Computed values

crystal  symmetry  system  theory  remark  result  experiment
Mn-Ru compound MnRu  P4/mmm  -  OFR2  -  net magnetic moment μ 0.0 μB per atom  -
Al4CN2O  I-42m  -  HSE06  doubtful: it includes the strain energy of another functional's geometry  E_form -1.4 eV/atom  -
cubic double perovskite Sr2AlNbO6  -  +1.6% uniaxial strain along [110]  DD-PBE0  -  calculated lowest direct band-gap energy E_dir 5.075 eV  -
BaMgAsH  P3m1  -  GLLB-SC  -  directional harmonic mean hole mass ⟨1/m_h*⟩⁻¹ 0.727 mₑ  -
Li4CuNCl2  Immm  -  r2SCAN+SOC  -  volume 16 A^3/atom  -
Ir-Al compound IrAl5  Pmmm  +1.6% biaxial strain in the (010) plane  r2SCAN  -  minimum optical phonon frequency ω_min at the Γ point (imaginary modes negative) 115.1 cm^-1  -
wurtzite HgS  P6_3mc  -  r2SCAN+D3(BJ)  -  volume 26 A^3/atom  HgS (F-43m): volume 25.05 Å³/atom (diffraction)
Tl2Ga2S3Te  P3m1  -  MACE-MPA-0+D3(BJ) (machine-learned potential)  without LO-TO splitting  top zone-centre optical mode 274 cm^-1  -
Sr2Au2SSeF2  P4mm  -  PBEsol  -  minimum optical phonon frequency ω_min at the Γ point (imaginary modes negative) -102.3 cm^-1  -
ZnIn3PTe4  P1  -  LDA  -  calculated energy band gap 0.7 eV  -
Ga4PAsSb2  Pmm2  -1.5% uniaxial strain along [010]  r2SCAN  -  E_strain 1.986 meV/atom; applied uniaxial stress (σ > 0 for tension) -1.706 GPa  -
Hf-Zr-Au-Al compound HfZr3Au4Al4  Imm2  -  PBEsol  doubtful: it relaxed to a cell whose proportions differ from the given one's by over 8%  volume 18 A^3/atom  -
Sr-Pd-Al compound SrPdAl3  I4mm  -  r2SCAN  -  volume 21 A^3/atom  -
Na6OTe2  P-3m1  -  r2SCAN  -  minimum optical phonon frequency ω_min at the Γ point (imaginary modes negative) 39.90 cm^-1; average ε_∞ 4.332; direction-averaged n(0) 2.081; n_e − n_o 0.045  -
CaCuGeH  P4/nmm  -  SCAN  doubtful: it includes the strain energy of another functional's geometry  E_form -0.5 eV/atom  -
Ni-Ag compound Ni5Ag3  Cmmm  -  PBEsol  -  E_form 0.3 eV/atom  -
Pt3S2SeOTe2  Cm  -  PBEsol  -  electronic DOS in a window of about ±0.4 eV centered on the Fermi energy 0.236 states/eV per atom; Hill-averaged shear modulus G_H 32.52 GPa; aggregate Young's modulus Y (VRH) 80.53 GPa; ω_max(Γ) of the simulation cell 364.5 cm^-1; mixing energy relative to Pt3S2Se2Te2 and Pt3S2O2Te2 in the Cm structure 15.40 meV/atom; Hill-averaged Poisson ratio 0.238  -
Lu2AsTe  R-3m  -  AM05  -  volume 24 A^3/atom  -
Cu2CdGeSSe3  Cm  at 4 GPa  PBEsol  -  minimum optical phonon frequency ω_min at the Γ point (imaginary modes negative) 36.20 cm^-1  -
Li-Mg-Bi compound LiMgBi  R-3m  -  HSE06  -  calculated energy band gap 1.3 eV  LiMgBi (antifluorite type, F-43m): band gap 0.4 eV
K-Na-Bi compound K2NaBi  P6_3/mmc  -2% biaxial strain in the (0001) plane  r2SCANh  -  calculated lowest direct band-gap energy E_dir 0.699 eV  -
magnesium aluminum gallium oxide (MgAlGaO4)  Imma  -  GW (G0W0@HSE06)  -  calculated lowest direct band-gap energy E_dir 6.568 eV  -
cubic ZnSe  -  +1.8% shear strain between [110] and [001]  HSEsol  -  calculated energy band gap 2.2 eV  unstrained ZnSe (F-43m): band gap 2.58 eV (298 K)
Sn4S6TeSe  P1  -  r2SCAN+D3(BJ)  -  E_form -0.5 eV/atom  -